DFT results

With PW91, we obtain for a (1 0 0)-oriented h-TiAl2 surface (film 11.8 angstroms in thickness) a density of states N(E) averaged over approximately EF ± 0.2 eV of 0.645 states/eV per atom. Calculations on a neutral vacant Se site in ordered PbS0.5Se0.5 [Pmmm, orthorhombic] (in-plane biaxial strain of +0.75%, (100) orientation (pseudocubic {110}), 32-atom simulation cell, elemental phases as reference) with MACE-MPA-0 (machine-learned potential) yield a formation energy E_f of 2.17 eV. Calculations on Hf4C3N [R-3m, rhombohedral] with r2SCAN+SOC yield a density of states N(E) averaged over approximately EF ± 0.4 eV of 0.140 states/eV per atom. With DFT (PBE), we obtain for a (1 0 0)-oriented Li2LuCl5 surface [I4/m, tetragonal] (film 12.1 angstroms in thickness) an IP of 7.24 eV. Calculations on a substitutional Si impurity at the Sb site (next to 1 Cu and 3 Mg) in SrMgCuSb2 [P3m1, trigonal] (1 out of 12) with DFT (PBEsol) yield a ΔE_sub of 1.37 eV. With DFT (PBEsol), we obtain for a (1 0 0)-oriented ordered In0.5Al0.5N surface [Pmn2_1, orthorhombic] (film 6.6 angstroms in thickness) an IP of 5.58 eV. With DFT-LDA, we obtain for cubic perovskite calcium titanate a G_VRH of 121.8 GPa, an E_Hill of 305.8 GPa, an elastic tensor component C11 of 409.0 GPa, an elastic tensor component C12 of 107.6 GPa, an elastic tensor component C44 of 105.6 GPa and a Hill-averaged Poisson ratio of 0.255. As measured, CaTiO3 (Pnma) has a shear modulus of 106 GPa (ultrasonic interferometry). As measured, CaTiO3 (perovskite, Pnma) has a Poisson's ratio of 0.25. Calculations on a freestanding sheet of Sn3SeS2O3 with r2SCAN+D3(BJ) (remark: doubtful) yield an IP of 6.64 eV.